DFT results

At the hybrid DFT (HSE06) level, tetragonal lead hafnium zirconium oxide PbHf7Zr8O32 in I-42m, #121 shows a computed band gap of 4.21 eV.

At the hybrid DFT (HSE06) level, monoclinic Rb2LaSb4O12F in C2/m, #12 shows a computed band gap of 4.18 eV.

At the hybrid DFT (HSE06) level, rhombohedral aluminum rhodium fluoride AlRhF6 in R-3, #148 shows a computed band gap of 4.38 eV.

At the hybrid DFT (HSE06) level, orthorhombic bismuth magnesium vanadium oxide BiMg2VO6 in Cmcm, #63 shows a computed band gap of 4.68 eV.

At the hybrid DFT (HSE06) level, K8Sr8Sn8HCl39 in P1 shows a computed band gap of 3.62 eV.

At the DD-RSH-CAM with spin-orbit coupling level, rhombohedral Sr3SnSe3S in R3m, #160 shows a computed band gap of 1.11 eV.

According to DFT (r2SCAN), MgScVO4 in P4122 has a computed band gap of 0.63 eV.

According to HSEsol, monoclinic K7La5H2O10 in C2/m, #12 has a computed band gap of 3.93 eV.

According to hybrid DFT (HSE06), cubic calcium cadmium oxide CaCdO2 in Fd-3m, #227 has a computed band gap of 3.42 eV. In experiments on Cd0.5Ca0.5O (alloy, Fm-3m), the optical gap is 2.83 eV.

At the DFT (r2SCAN) level, fluorite-type copper dialuminide in Fm-3m, #225 shows a computed band gap of 0.00 eV. As measured, CuAl2 (CuAl2 type, I4/mcm) has a band gap of 0 eV (a metal, no gap).

At the DFT (r2SCAN) level, monoclinic sodium silver tantalum oxide NaAgTa2O6 in C2/m, #12 shows a computed band gap of 3.35 eV.

At the hybrid DFT (HSE06) level, trigonal lutetium oxysulfide (Lu2O2S) in P-3m1, #164 shows a computed band gap of 4.18 eV. Experiment gives it a band gap of 4.48 eV (powder, diffuse reflectance).

At the hybrid DFT (HSE06) level, LaBiO4 in C2/c shows a computed band gap of 2.45 eV.

At the DFT (r2SCAN) level, Hf3Pt2C2 in R-3m shows a computed band gap of 0.00 eV.

At the DFT (r2SCAN) level, orthorhombic Lu2NiSn6 intermetallic in Cmmm, #65 shows a computed band gap of 0.00 eV.

At the B3LYP level, tetragonal PbZn8Be8Ge15N32 in P-4, #81 shows a computed band gap of 3.52 eV.